{"compound": "ordered Mg0.5Zn0.5O(11-20) surface", "space_group": "#160", "system": "t_film = 4.9 Å", "method": "PBEsol+D3", "calculated bandgap energy [eV]": 2.09, "experiment": "Mg0.5Zn0.5O (alloy, P63mc): band gap 4.5 eV (film)"}
{"compound": "Sb2SeTe2", "space_group": "#166", "system": "free-standing 2D crystal, 1-layer", "method": "HSEsol", "calculated bandgap energy [eV]": 1.12, "experiment": "bulk Sb2SeTe2 (alloy, R-3m): band gap 0.38 eV (4.2 K, infrared transmission)"}
{"compound": "ordered SnS1.5Se0.5", "space_group": "#166", "method": "r2SCAN", "calculated bandgap energy [eV]": 1.08}
{"compound": "antifluorite dilithium sulfide(110) surface", "system": "t_film = 10.1 Å", "method": "HSE06@PBE", "calculated bandgap energy [eV]": 4.40}
{"compound": "In2NP", "space_group": "P3m1", "system": "(11-20) surface, 7.6 Å film", "method": "PBE+D3(BJ)", "calculated bandgap energy [eV]": 0.69}
{"compound": "GeBiSbTe4", "space_group": "#160", "system": "free-standing 2D crystal, 1-layer", "method": "HSE06", "calculated bandgap energy [eV]": 0.60, "experiment": "bulk GeBiSbTe4 (trigonal, R-3m): band gap 0.2 eV"}
{"compound": "MgZnSSe(11-20) surface", "space_group": "#156", "system": "t_film = 4.1 Å", "method": "PBE", "calculated bandgap energy [eV]": 3.08}
{"compound": "Hg7S2Te5", "space_group": "#8", "method": "PBE", "calculated bandgap energy [eV]": 0.00}
{"compound": "IrPtSi2", "system": "slab model of the (100) surface, thickness: approx. 7 Å, indexing: ordered cell, substitution: Co for outermost Ir", "method": "LDA", "calculated bandgap energy [eV]": 0.00}
{"compound": "Rb2BrI", "space_group": "P4/mmm", "system": "(110) surface, 10.6 Å film", "method": "PBE+D4", "calculated bandgap energy [eV]": 4.08}
{"compound": "scandium(III) nitride", "system": "slab model of the (001) surface, approximately 9 Å thick, with In on the outermost Sc sites", "method": "HSEsol", "calculated bandgap energy [eV]": 1.21}
{"compound": "zinc-blende copper monochloride(110) surface", "system": "t_film = 13.1 Å", "method": "PBE", "calculated bandgap energy [eV]": 1.17, "experiment": "bulk CuCl (zincblende, F-43m): band gap 3.4 eV"}